tetragonal SbOBr in P4/nmm, tetragonal
functional: rev-vdW-DF2
volume: 20 Å³ per atom

Mg4Rh2PtAu in R-3m, -1% biaxial strain in the (0001) plane
functional: PET-OMAD-S (machine-learned potential)
volume: 15 Å³ per atom

rhombohedral ordered Ge₁.₅Si₁.₅N₄ in R3, rhombohedral, ε_[0001] = -1.5%, uniaxial
functional: PET-MAD-S 1.6 (machine-learned potential)
volume: 10 Å³ per atom

hexagonal AuRhSe₂ in P6₃/mmc, hexagonal
functional: DFT-LDA
volume: 21 Å³ per atom

tetragonal LiZr₂Mo in P4/mmm, tetragonal
functional: revTPSS
remark: doubtful: it relaxed to a cell whose proportions differ from the given one's by over 8%
volume: 19 Å³ per atom

tetragonal Pb₂TiO₄ in I4/mmm, tetragonal, external pressure of 6 GPa
functional: SevenNet-l3i5 (machine-learned potential)
volume: 14 Å³ per atom

rhombohedral Zr₂InB in R3̄m, rhombohedral
functional: GGA-PBEsol
volume: 19 Å³ per atom

orthorhombic Rh₃Co₄Ag in Pmm2, orthorhombic
functional: GGA-PBEsol
volume: 13 Å³ per atom

rhombohedral Ni₃C in R3̄c, rhombohedral
functional: r2SCAN meta-GGA
volume: 10 Å³ per atom

orthorhombic ordered Hf₀.₅Zr₀.₅CoZn in Amm2, orthorhombic
functional: r2SCAN meta-GGA
volume: 15 Å³ per atom

CuAgSn6 in R-3
functional: r2SCAN meta-GGA
volume: 25 Å³ per atom

tetragonal Ag₃In in I4/mmm, tetragonal, ε_[001] = -1.6%, uniaxial
functional: PET-OMAD-S (machine-learned potential)
volume: 18 Å³ per atom
lab value: unstrained Ag3In (Pm-3m): volume 17.79 Å³/atom (diffraction)